First-principles data

Calculations on α-BeCl2 ((100) in-plane biaxial strain of +2%, no out-of-plane cell relaxation) with GLLB-SC yield a directionally averaged hole effective mass (harmonic mean) of 3.146 m_0.
With PBE, we obtain for LaO6Sn2Ta (C2/m) (remark: doubtful) a directionally averaged hole effective mass (harmonic mean) of 1.004 m_0.
Calculations on GeSnO4 (Cmmm) with PBEsol yield a directionally averaged hole effective mass (harmonic mean) of 1.327 m_0.
With r2SCAN, we obtain for a sheet of ZrSSe (+2% biaxial strain in its plane) a directionally averaged hole effective mass (harmonic mean) of 0.234 m_0.
With rev-vdW-DF2, we obtain for GeHf3O8 (Cmmm) a directionally averaged hole effective mass (harmonic mean) of 1.910 m_0.
Calculations on CdMg2O4Zn (P4mm) with PW91 yield a directionally averaged hole effective mass (harmonic mean) of 0.669 m_0, a VRH shear modulus G of 69.65 GPa, a Hill-averaged Young's modulus of 178.7 GPa, a c11 of 254.4 GPa and a c12 of 75.34 GPa.
Calculations on Ge3In2O6 (I4/mmm) with PBEsol (remark: doubtful) yield a directionally averaged hole effective mass (harmonic mean) of 0.974 m_0.
Calculations on ordered Mg0.8Zn0.2S (C2/m) with r2SCAN yield a directionally averaged hole effective mass (harmonic mean) of 0.652 m_0.
With PBEsol, we obtain for CaH6Li2Sr (P4/mmm) (remark: doubtful) a directionally averaged hole effective mass (harmonic mean) of 0.271 m_0.
With PBE, we obtain for BaO6SrZr2 (Fm-3m) (at 4 GPa) (remark: doubtful) a directionally averaged hole effective mass (harmonic mean) of 1.259 m_0.
With PBE, we obtain for Mn2O8SSe (Amm2) ((001) in-plane biaxial strain of +1%) a directionally averaged hole effective mass (harmonic mean) of 1.171 m_0, a highest spin moment of any atom of 4.511 μB, an elastic strain energy of 0.678 meV per atom and an average in-plane normal stress (+ tensile, − compressive) of 1.088 GPa.
Calculations on NbO6Rb2Ta (P4/mmm) with PBE (remark: doubtful) yield a directionally averaged hole effective mass (harmonic mean) of 1.488 m_0.
With PBE, we obtain for La2MgO4 (I4/mmm) (under uniaxial strain of +2.4% in the [110] direction) (remark: doubtful) a directionally averaged hole effective mass (harmonic mean) of 1.723 m_0.
Experimentally, unstrained Bi2CaMg2 (P-3m1) has a hole mass of 0.46 m_e (single crystal, density-of-states mass from room-temperature Seebeck and Hall data). Calculations on Bi2CaMg2 (P-3m1) (+3% [0001] uniaxial strain, lateral dimensions fixed) with r²SCAN+D3(BJ) yield a directionally averaged hole effective mass (harmonic mean) of 0.156 m_0, an elastic strain energy of 5.381 meV per atom and an applied uniaxial stress (σ > 0 for tension) of 1.953 GPa.
Calculations on La2LuO6Y (P3m1) (under uniaxial strain of +1.5% in the [11-20] direction) with PBE (remark: doubtful) yield a directionally averaged hole effective mass (harmonic mean) of 3.342 m_0.
Calculations on ordered Mg0.8Zn0.2O (R-3m) with PBEsol yield a directionally averaged hole effective mass (harmonic mean) of 1.259 m_0.